First-principles data

Q: What does DFT-HSE06 give for InPS4 (I-4, No. 82)?
A: The theoretical least direct gap is 3.62 eV.
In experiments on InPS4 (I-4), the band gap is 3.44 eV.

Task: estimate the DFT-r2SCAN result for LiMnInS3 (R3m, No. 160).
Answer: formation energy -1.09 eV/atom

Q: What does DFT-r2SCAN give for Li2TiGeO5 (Pmn2_1, No. 31)?
A: The density is 3.68 g/cm³, the energy above competing phases is 1 meV/atom and the cohesive energy is 5.41 eV/atom.

Q: What does DFT-r2SCAN give for LiTaNb2N4 (Pnnm, No. 58)?
A: The volume is 10.1 Å³/atom.

Q: What does DFT-r2SCAN give for LiAsO3 (R-3, No. 148)?
A: The density is 2.60 g/cm³, the energy above competing phases is 60 meV/atom and the cohesive energy is 4.25 eV/atom.
Experiment gives LiAsO3 (C2/c) a density of 3.66 g/cm³ (single crystal, pycnometry).

Q: What does DFT-PBE give for YPdIn (P-62m, No. 189)?
A: The volume is 22.2 Å³/atom.

Q: What does DFT-HSE06 give for Tl2HfCl6 (Fm-3m)?
A: The theoretical least direct gap is 5.30 eV.

Task: estimate the derived from a Pourbaix diagram (r²SCAN+U, with tabulated energies of ions and oxides) result for Cu2Mn3O8 (C2/m, No. 12).
Answer: largest driving force per Mn atom to decompose in water at pH 14 from 0.6 to 1.5 V 0.72 eV